1. tetragonal LiS<sub>2</sub>Y (I4<sub>1</sub>/amd, no. 141), (001) plane strained biaxially by -1.6%: DFT (PBEsol) energy relative to the unstrained structure 6.011 meV per atom, average in-plane normal stress (+ tensile, − compressive) -3.143 GPa
2. CoRu3 (C2/m): DFT (r2SCAN) DOS within ~0.2 eV of E<sub>F</sub> 1.094 states/eV per atom, mean carrier speed at the Fermi energy 4.582 10⁵ m/s
3. MoAgNi2 (I4/mmm): DFT (PBEsol) minimum optical phonon frequency ω<sub>min</sub> at the Γ point (imaginary modes negative) 169.8 cm^-1
4. EuRhGa (P4/nmm): hybrid DFT (HSE06) cell volume per atom 23.3 Å3/atom
5. orthorhombic Ge<sub>2</sub>Sc (Cmcm, no. 63), (001) plane strained biaxially by +2%: mBEEF DOS within ~0.2 eV of E<sub>F</sub> 0.408 states/eV per atom, energy relative to the unstrained structure 8.683 meV per atom, average in-plane normal stress (+ tensile, − compressive) 2.967 GPa
6. monoclinic Mg<sub>2</sub>O<sub>3</sub>V (C2/m, no. 12): MS1 total magnetic moment per atom 0.00 μ_B/atom
7. tetragonal AgFPbTe (P4/nmm, no. 129): r²SCANh computed min. direct gap 2.138 eV
8. tetragonal CsNaSe (P4/nmm, no. 129): DFT (PBEsol) cell volume per atom 32.6 Å3/atom [observed: volume = 33.56 Å³/atom (diffraction)]